With rVV10, we obtain for δ-Sb₂Te (+1.6% strain along the [1-100] axis, no transverse cell relaxation) (remark: without LO-TO splitting) a highest-frequency Γ mode without LO–TO splitting of 160 1/cm. Measurements on Sb2Te (P-3m1) find a highest zone-centre phonon of 162 cm⁻¹ (film, Raman at room temperature).
Calculations on Sn₂SiGe₅ in Cm (under biaxial strain of +3% in the (001) plane) with PET-MAD-S 1.6 (machine-learned potential) (remark: without LO-TO splitting) yield a highest-frequency Γ mode without LO–TO splitting of 358 1/cm.
Calculations on NbRu2Al in Fm-3m (+0.5% uniaxial strain along [111]) with SevenNet-0 (machine-learned potential) (remark: without LO-TO splitting) yield a highest-frequency Γ mode without LO–TO splitting of 262 1/cm.
With DFT (PBEsol), we obtain for InAl2N3 in I-4m2 (-0.5% biaxial strain in the (001) plane) (remark: without LO-TO splitting) a highest-frequency Γ mode without LO–TO splitting of 723 1/cm.
Calculations on MgCd5Te6 in C222 (+4.5% shear strain between [010] and [001]) with SevenNet-l3i5 (machine-learned potential) (remark: without LO-TO splitting) yield a highest-frequency Γ mode without LO–TO splitting of 233 1/cm.
With DFT (PBEsol), we obtain for LaPdNiZn in R3m (remark: without LO-TO splitting) a highest-frequency Γ mode without LO–TO splitting of 228 1/cm.
Calculations on Y₃Sc₂InN₆ in Cmmm with DFT (PBEsol) (remark: without LO-TO splitting) yield a highest-frequency Γ mode without LO–TO splitting of 544 1/cm.
With r2SCAN+D3(BJ), we obtain for 1T-TaSe₂ (-1% [1-100] uniaxial strain) (remark: without LO-TO splitting) a highest-frequency Γ mode without LO–TO splitting of 271 1/cm.
Calculations on orthorhombic RuB₂ (under biaxial strain of +1% in the (100) plane) with HSE06 hybrid DFT (remark: without LO-TO splitting) yield a highest-frequency Γ mode without LO–TO splitting of 847 1/cm.
With r2SCAN meta-GGA, we obtain for HgTe in F-43m (remark: without LO-TO splitting) a highest-frequency Γ mode without LO–TO splitting of 100 1/cm. As measured, HgTe (zinc blende, F-43m) has a highest zone-centre phonon of 116 cm⁻¹ (film, 1.5 K, resonant Raman scattering).
Calculations on LaScGa2 in P4/mmm (+0.5% uniaxial strain along [001]) with PET-MAD-S 1.6 (machine-learned potential) (remark: without LO-TO splitting) yield a highest-frequency Γ mode without LO–TO splitting of 188 1/cm.
With LDA+SOC, we obtain for BaSr₃O₄ in Pm-3m (under biaxial strain of -1% in the (001) plane) (remark: without LO-TO splitting) a highest-frequency Γ mode without LO–TO splitting of 317 1/cm.
Calculations on PtNi in R-3m (under biaxial strain of +0.5% in the (11-20) plane) with MEAM (force field) (remark: without LO-TO splitting) yield a highest-frequency Γ mode without LO–TO splitting of 226 1/cm.
Calculations on SnSi₃O₈ in P-4 with SevenNet-l3i5+D3(BJ) (machine-learned potential) (remark: without LO-TO splitting) yield a highest-frequency Γ mode without LO–TO splitting of 1078 1/cm.
With HSE06 hybrid DFT, we obtain for TiNi₂ in Fd-3m (+0.8% [001] uniaxial strain) (remark: without LO-TO splitting) a highest-frequency Γ mode without LO–TO splitting of 416 1/cm.
Calculations on In₄PAs₂Sb in P-4m2 with DFT-LDA (remark: without LO-TO splitting) yield a highest-frequency Γ mode without LO–TO splitting of 298 1/cm.
Calculations on PbTe in P6₃/mmc (+2.4% biaxial strain in (11-20), no Poisson relaxation) with r2SCAN meta-GGA (remark: without LO-TO splitting) yield a highest-frequency Γ mode without LO–TO splitting of 100 1/cm. As measured, unstrained PbTe (rocksalt, Fm-3m) has a highest zone-centre phonon of 25.81 cm⁻¹ (single crystal, 100 K, inelastic neutron scattering).
With MACE-MPA-0 (machine-learned potential), we obtain for Cd₂Zn₃Te₅ in I-4m2 (at the lattice parameters of Mg₂Zn₃Te₅) (remark: without LO-TO splitting) a highest-frequency Γ mode without LO–TO splitting of 182 1/cm.
With r2SCAN meta-GGA, we obtain for NiCuIn₄ in P4/mmm (remark: without LO-TO splitting) a highest-frequency Γ mode without LO–TO splitting of 189 1/cm.
Calculations on Ge₇SSe₅Te in R3m with PET-OMat-S (machine-learned potential) (remark: without LO-TO splitting) yield a highest-frequency Γ mode without LO–TO splitting of 246 1/cm.
Calculations on Cs₄Na₂Li₂TeSe₃ in Fmm2 (pressure: 6 GPa) with B3LYP (remark: without LO-TO splitting) yield a highest-frequency Γ mode without LO–TO splitting of 333 1/cm.
Calculations on Sc₂ZrSe₄ in Cmmm with PET-OMat-S (machine-learned potential) (remark: without LO-TO splitting) yield a highest-frequency Γ mode without LO–TO splitting of 254 1/cm.
With MACE-MPA-0 (machine-learned potential), we obtain for Mg₄IrNiIn₂ in P-6m2 (remark: without LO-TO splitting) a highest-frequency Γ mode without LO–TO splitting of 277 1/cm.
Calculations on BaZnS₂O₈ in R-3 with r2SCAN meta-GGA (remark: without LO-TO splitting) yield a highest-frequency Γ mode without LO–TO splitting of 1158 1/cm.
With HSE06 hybrid DFT, we obtain for K₂SrIn in P4/mmm (remark: without LO-TO splitting) a highest-frequency Γ mode without LO–TO splitting of 97 1/cm.
With HSE06 hybrid DFT, we obtain for MgAgAl₄ in C2/m (remark: without LO-TO splitting) a highest-frequency Γ mode without LO–TO splitting of 316 1/cm.
With MACE-MPA-0 (machine-learned potential), we obtain for Pt₂NiGa in P4/mmm ([001]–[100] shear strain: +6.75%) (remark: without LO-TO splitting) a highest-frequency Γ mode without LO–TO splitting of 226 1/cm.
With SevenNet-0 (machine-learned potential), we obtain for CuSc₂O in R3m (under biaxial strain of -1.5% in the (0001) plane) (remark: without LO-TO splitting) a highest-frequency Γ mode without LO–TO splitting of 383 1/cm.
Calculations on Cr₂In in I4/mmm with PET-OMat-S (machine-learned potential) (remark: without LO-TO splitting) yield a highest-frequency Γ mode without LO–TO splitting of 280 1/cm.
With DFT (PBEsol), we obtain for PdInSn in Ima2 (remark: without LO-TO splitting) a highest-frequency Γ mode without LO–TO splitting of 204 1/cm.
With HSE06 hybrid DFT, we obtain for Mn3Rh in Pm-3m (+2.25% biaxial strain in the (001) plane, other dimensions held) (remark: doubtful: the cells may be in different spin or electronic states, so their differences needn't come from the stated change; without LO-TO splitting) a highest-frequency Γ mode without LO–TO splitting of 379 1/cm.
With rVV10, we obtain for MoN₂F₄ in P-1 (remark: without LO-TO splitting) a highest-frequency Γ mode without LO–TO splitting of 2321 1/cm.